Simulation summary

DFT (r2SCAN) predicts that Pd4GeSi (Pmmn) (at 6 GPa) has a cell length a of 4.276 Å, a b-axis length of 5.519 Å, a c of 7.165 Å, a ρ of 10.34 g/cm^3, an average nearest-neighbor distance of 2.486 Å and a minimum first-shell coordination distance d_min of Pd of 2.384 Å. DFT (r2SCAN) predicts that a freestanding sheet of TiZr2S6 (-1.2% uniaxial strain in its plane, at right angles to a shortest lattice vector) has an ionisation energy of 6.4 eV. DFT (LDA) gives Sc4Te2Se (R-3m) (-3% biaxial strain in the (0001) plane) a calculated E_gap of 0.0 eV. Measurements on SiC (R3m) find a volume of 10.33 Å³/atom (diffraction). non-SCC DFTB (tight binding) gives hexagonal silicon carbide (P-6m2, No. 187) a V/N of 12 Å³ per atom.